[HSE06] TaV2Mn in Immm (remark: without LO-TO splitting): ω_max(Γ) = 326 1/cm
[SG4] scandium tantalum oxide (ScTaO4) in Cmmm, orthorhombic (remark: doubtful): effective mass of electrons = 0.83 m_0
[PBEsol] intermetallic AlCdPt2In2 in P-4m2, tetragonal: lowest q = 0 optical phonon frequency ν_opt (minus sign if imaginary) = 69.79 1/cm
[vdW-DF2] P1 Ru2 Si1 in P4/mmm, tetragonal (remark: doubtful): Fermi velocity averaged over the Fermi surface = 5.007 10⁵ m/s
[r2SCAN] ordered Hf0.5Ti1.5N in Imma, orthorhombic: lowest q = 0 optical phonon frequency ν_opt (minus sign if imaginary) = 55.87 1/cm
[HSE03+SOC] intermetallic BaZnGa2Al in I-4m2, tetragonal: volume = 22 Å³ per atom
[MACE-MPA-0 (machine-learned potential)] ZrMo2O8 in Pmn21, +0.8% biaxial strain in the (001) plane: volume = 20 Å³ per atom; vs observed: unstrained ZrMo2O8 (Pmn21): volume = 17.87 Å³/atom (diffraction)
[r²SCAN+rVV10] intermetallic MgZrFe4 in F-43m, cubic: spin polarisation near the Fermi level = -65.82 %, maximum site-projected spin moment = 2.455 Bohr magnetons
[HSE06] As5 B2 Ga2 In1 in R3m, rhombohedral, at 1.5 GPa: calculated direct gap Eg,dir = 0.254 eV
[r2SCAN] intermetallic TaMo2 in Fd-3m, cubic: E_form = 0.0 eV per atom
[r²SCAN+rVV10] lead phosphide (PbP) in P-3m1, trigonal: Fermi velocity averaged over the Fermi surface = 8.001 10⁵ m/s
[AM05] indium palladium bismuth antimonide (In4Pd4BiSb3) in P-43m, cubic: volume = 23 Å³ per atom
[MACE-MPA-0 (machine-learned potential)] intermetallic WRu2Cu in Fm-3m, cubic: lowest q = 0 optical phonon frequency ν_opt (minus sign if imaginary) = 130.2 1/cm
[r2SCAN] yttrium rhodium phosphide (YRh4P3) in P4/mmm, tetragonal, on the lattice of CaRh4P3: mean nearest-neighbour (NN) spacing = 2.424 Å, mean distance between the yttrium site and the 16 closest atoms = 3.069 Å
[HSE06] TlLiZn3O4 in Cm, on the lattice of TlLiCd3O4 (remark: doubtful: a control may not isolate what it is meant to, or may not be quite as described): calculated energy gap = 3.1 eV
[PBEsol+D3] rock-salt MgSe, +5.4% shear strain between [110] and [001]: lowest q = 0 optical phonon frequency ν_opt (minus sign if imaginary) = 195.4 1/cm